According to Stillinger-Weber (force field), rhombohedral Hg7S2Te5 (space group R3m, #160) (under an applied pressure of 0.5 GPa) has an atomic volume of 30.6 Å³ per atom. According to GGA-PBEsol, tetragonal Ti3Au2In (space group P4/mmm, #123) has an atomic volume of 17.0 Å³ per atom. At the r²SCAN level, hawleyite (CdS) shows an atomic volume of 25.5 Å³ per atom. Measurements on it find a volume of 24.81 Å³/atom (diffraction). According to PET-OMat-S (machine-learned potential), rhombohedral Ti3IrNi3Si5 (space group R3m, #160) ((0001) in-plane biaxial strain of -1%) has an atomic volume of 14.8 Å³ per atom. At the PET-OMAD-S (machine-learned potential) level, β-brass (CuZn) (space group Pm-3m) shows an atomic volume of 12.3 Å³ per atom. When it is measured, the volume is 12.77 Å³/atom (diffraction). According to r²SCAN, trigonal GaAl2As3 (space group P3m1, #156) has an atomic volume of 22.8 Å³ per atom. According to PET-OMat-S (machine-learned potential), trigonal V4Mo3Co2 (space group P-3m1, #164) (under an applied pressure of 8 GPa) has an atomic volume of 13.1 Å³ per atom. At the GGA-PBEsol level, trigonal CoSb2O6 (space group P-31m, #162) shows an atomic volume of 11.5 Å³ per atom. Experimentally, CoSb2O6 (P42/mnm) has a volume of 11.14 Å³/atom (diffraction). According to r²SCAN, Sn2SeSO10 (space group C2) has an atomic volume of 13.8 Å³ per atom. At the GGA-PBEsol level, trigonal Hf3NbC2Si2 (space group P3m1, #156) shows an atomic volume of 14.8 Å³ per atom. At the MACE-MPA-0 (machine-learned potential) level, rhombohedral LuYAsSb (space group R3m, #160) shows an atomic volume of 26.5 Å³ per atom. According to GGA-PBEsol, monoclinic V3Pd7 (space group C2/m, #12) (↑↓↑↓ spin stacking of (010) planes) has an atomic volume of 14.0 Å³ per atom. According to DFT-LDA, trigonal Mg4ZnHgAs4 (space group P3m1, #156) (-4.5% [0001] uniaxial strain) has an atomic volume of 19.6 Å³ per atom. According to PET-OMAD-S (machine-learned potential), WSe3 (space group P4/mbm) has an atomic volume of 35.0 Å³ per atom. At the r2SCAN+rVV10 level, trigonal SrB2O3F2 (space group P31m, #157) shows an atomic volume of 9.7 Å³ per atom. According to vdW-DF2, MnRh2S4 (space group Fd-3m) has an atomic volume of 19.3 Å³ per atom. According to PET-OMat-S (machine-learned potential), tetragonal Ti5Rh4Co (space group P4/mmm, #123) has an atomic volume of 14.6 Å³ per atom. According to DFT-LDA, Ni2MoS2Se4 (space group P3m1) has an atomic volume of 17.8 Å³ per atom. At the PET-OMat-S (machine-learned potential) level, trigonal BaMoAsO6 (space group P312, #149) shows an atomic volume of 15.1 Å³ per atom. According to r²SCAN, TaCo2Al5 (space group I4/mmm) (at 1.5 GPa) has an atomic volume of 13.3 Å³ per atom. At the rVV10 level, triclinic C10H6N2Se2 (space group P-1, #2) shows an atomic volume of 12.7 Å³ per atom. At the GFN1-xTB (tight binding) level, monoclinic Ga2Al2P3Sb (space group Cm, #8) shows an atomic volume of 22.9 Å³ per atom. According to GGA-PBEsol, orthorhombic YHfNO2 (space group I212121, #24) (under an applied pressure of 20 GPa) has an atomic volume of 11.7 Å³ per atom. At the GGA-PBEsol level, tetragonal Ba3Tb2O5Cl2 (space group I4/mmm, #139) shows an atomic volume of 19.9 Å³ per atom. At the MACE-MPA-0 (machine-learned potential) level, L10 PdFe (space group P4/mmm, #123) (remark: not the ground state) shows an atomic volume of 14.0 Å³ per atom. According to r2SCAN+SOC, tetragonal Zr2RuGe2 (space group P4/mbm, #127) (+1% [110] uniaxial strain) has an atomic volume of 17.6 Å³ per atom. At the GGA-PBEsol level, NpAl3 (space group Pm-3m) (+4.5% uniaxial strain along [110]) (remark: not the ground state) shows an atomic volume of 19.1 Å³ per atom. At the HSE level, orthorhombic Ag7Al (space group Fmmm, #69) shows an atomic volume of 17.3 Å³ per atom. At the CHGNet 0.3.0 (machine-learned potential) level, monoclinic BaLaNiBiO6 (space group Cm, #8) shows an atomic volume of 14.5 Å³ per atom. At the HSE level, chalcopyrite ZnGeP2 (space group I-42d) shows an atomic volume of 20.1 Å³ per atom. In experiments on ZnGeP2 (I-42d), the volume is 20.05 Å³/atom (diffraction). At the r²SCAN level, tetragonal FePt4Zn (space group P4/mmm, #123) ((001) in-plane biaxial strain of -1.5%) shows an atomic volume of 14.3 Å³ per atom. According to r²SCAN, orthorhombic Sr3MnN3 (space group Cmcm, #63) has an atomic volume of 18.0 Å³ per atom.